formula, space group, system, theory, remark, maximum zone-center phonon frequency (no LO-TO splitting) [cm-1], lab value
Ag2 Pb1 S4 Zn1, I4̄, (001)-plane biaxial strain: -1.5%, PET-OMat-S (machine-learned potential), without LO-TO splitting, 279, -
SrInN, P4/nmm, -, WC, without LO-TO splitting, 603, -
Bi1 La1 O6 Sc2, Imm2, -, SevenNet-0+D3(BJ) (machine-learned potential), without LO-TO splitting, 656, -
SnWS3Se, P3m1, -, rVV10, without LO-TO splitting, 337, -
HgZnS2, Pna21, +2% biaxial strain in the (001) plane, hybrid DFT (HSE06), without LO-TO splitting, 313, -
Br2 Cs1, C2/m, -, DFT (r2SCAN), without LO-TO splitting, 217, -
SrRuPb2O6, R-3, -, hybrid DFT (HSE06), without LO-TO splitting, 666, -
La2 Mg1 O6 Si1, R3̄, -, PET-OMat-S (machine-learned potential), without LO-TO splitting, 730, -
Hg1 Te5 Zn4, R3m, -, DFT (r2SCAN), without LO-TO splitting, 195, -
Au1 Cu1 Ge2 Sr1, I4̄m2, (001)-plane biaxial strain: +0.75%, DFT (r2SCAN), without LO-TO splitting, 207, -
Pt1 S1 Te3 Ti1, P3m1, -, r2SCAN+D3(BJ), without LO-TO splitting, 273, -
Ag1 Al1 Mg1 Te3, Cm, -, DFT (r2SCAN), without LO-TO splitting, 331, -
Ag3 B1 Ca1, P6̄m2, -, MACE-MPA-0 (machine-learned potential), without LO-TO splitting, 311, -
Al3 Bi2 Ga1 P2, R3m, -, DFT-PBEsol, without LO-TO splitting, 414, -
LaZrZnCd, I4/mmm, -, DFT-PBEsol, without LO-TO splitting, 189, -
Ga4 In1 Mg1 O8, F4̄3m, -, MACE-MPA-0 (machine-learned potential), without LO-TO splitting, 605, -
Bi1 S4 Ta1, I4₁/a, -, MACE-MPA-0 (machine-learned potential), without LO-TO splitting, 374, -
Co5 Hf1, Cmmm, -, DFT-PBEsol, without LO-TO splitting, 291, -
half-Heusler HfPtGe, F-43m, "+3.6% uniaxial strain along [001], other dimensions held", DFT-PBEsol, without LO-TO splitting, 175, -
Ba2 Na1 Sr1, F4̄3m, -, hybrid DFT (HSE06), without LO-TO splitting, 94, -
ZrCuGa2, P4/nmm, -, DFT (r2SCAN), without LO-TO splitting, 253, -
Lu1 Si1, Cmcm, -, DFT-PBEsol, without LO-TO splitting, 369, -
Br4 Cl1 I1 La2, Amm2, sheared by +3.6% between the [010] and [100] axes, DFT (r2SCAN), without LO-TO splitting, 214, -
Ba1 Co1 O6 Si1, P312, fixed BaIrSiO₆ cell, SevenNet-l3i5 (machine-learned potential), without LO-TO splitting, 580, -
PbSi5, Imm2, -, DFT (r2SCAN), without LO-TO splitting, 501, -
Cu3 N1, P6₃22, fixed Ni₃N cell, DFT (r2SCAN), without LO-TO splitting, 625, "Cu3 N1 (cubic anti-ReO3, Pm-3m): highest zone-centre phonon = 629.1 cm⁻¹ (film, FTIR reflectivity and transmissivity)"
Zr6PdIn, Pm-3, -, DFT-PBEsol, without LO-TO splitting, 236, -
In2 O6 Sc1 Y1, P1, fixed La₂YScO₆ cell, DFT-PBEsol, without LO-TO splitting, 517, -
Cd4 Pb1 S3 Te2, R3m, fixed Cd₄HgS₃Te₂ cell, DFT (r2SCAN), without LO-TO splitting, 309, -
delafossite LaCuO₂, -, (0001)-plane biaxial strain: +1.2%, PBEsol+U, without LO-TO splitting, 635, "unstrained LaCuO2 (3-layer polytype, R-3m): highest zone-centre phonon = 652 cm⁻¹ (powder, Raman)"
Au1 Cs2 Cu1 O4, Amm2, -, MACE-MPA-0+D3(BJ) (machine-learned potential), doubtful: it relaxed to a cell whose proportions differ from the given one's by over 8%; without LO-TO splitting, 602, -
IrSbP, P21/c, +1.5% biaxial strain in the (001) plane, DFT-PBEsol, without LO-TO splitting, 451, -